ordered SnS<sub>0.6</sub>Se<sub>1.4</sub> (space group P3m1)
functional: r²SCAN+D3(BJ)
lattice constant a: 3.776 Å
lattice constant c: 30.68 Å
density: 5.446 g/cm³
mean distance to the nearest neighbour: 2.661 Å
shortest distance from S to its first shell of neighbours: 2.606 Å
longest distance from S to its first shell of neighbours: 2.608 Å

BiSbS<sub>3</sub>, ultrathin sheet
functional: HSE06 hybrid DFT
theoretical band gap: 1.29 eV

LiCuS (space group F-43m), at 8 GPa
functional: r²SCAN+D3(BJ)
lowest optical phonon at the zone centre (negative if imaginary): 216.0 cm⁻¹
mean electronic relative permittivity: 6.554

tetragonal tin monophosphide, (001)-plane biaxial strain: -1%
functional: PET-MAD-S 1.6 (machine-learned potential)
remark: without LO-TO splitting
highest zone-center phonon: 278 cm⁻¹

InTe (indium monotelluride), ultrathin sheet, biaxial strain ε<sub>∥</sub> = -2%
functional: DFT (PBE)
ionization energy: 5.51 eV

Pt<sub>2</sub>Si (diplatinum silicide) (space group P6<sub>3</sub>/mmc), at 16 GPa
functional: PET-OMAD-S (machine-learned potential)
volume: 13.5 Å³ per atom
expt.: Pt2Si (I4/mmm) at ambient pressure: volume = 15.49 Å³/atom (diffraction)

Heusler LiPd<sub>2</sub>Ge
functional: AM05
elastic constant C44: 78.07 GPa
Poisson's ratio (Hill average): 0.394

In<sub>3</sub>NPAs (space group P3m1)
functional: DFT-LDA
volume: 22.5 Å³ per atom